Computed values

At the r²SCAN level, LiScTe2 in #164 shows an electronic permittivity of 9.71.

According to r²SCAN, Sr2LuTaO6 in P21/c has an electronic permittivity of 4.12, a lowest optical vibration at Γ of 84 cm⁻¹ and a highest vibration at Γ, with the longitudinal shift of 812 cm⁻¹.

According to r²SCAN, Rb2NaBiF6 in #225 has an electronic permittivity of 2.24, a lowest optical vibration at Γ of -64 cm⁻¹ and a highest vibration at Γ, with the longitudinal shift of 481 cm⁻¹.

At the r²SCAN level, BiPO4 in #141 shows an electronic permittivity of 3.93, a lowest optical vibration at Γ of 78 cm⁻¹ and a highest vibration at Γ, with the longitudinal shift of 1149 cm⁻¹.

At the r²SCAN level, B1 MgS shows an electronic permittivity of 4.90, a lowest optical vibration at Γ of 237 cm⁻¹ and a highest vibration at Γ, with the longitudinal shift of 407 cm⁻¹. Experiment gives it an electronic permittivity of 5.1 (rock salt).

According to r²SCAN, SnP2S6 in R3 has an electronic permittivity of 6.22. Experimentally, it has an electronic permittivity of 4.551 (single crystal, along c, constant term A).

At the r²SCAN level, Bi2S3 in #164 shows an electronic permittivity of 10.95. In the lab, Bi2S3 (orthorhombic, Pnma) shows an electronic permittivity of 10.9.

According to r²SCAN, Li4BN2(N3) in #12 has an electronic permittivity of 2.99, a lowest optical vibration at Γ of -56 cm⁻¹ and a highest vibration at Γ, with the longitudinal shift of 2210 cm⁻¹.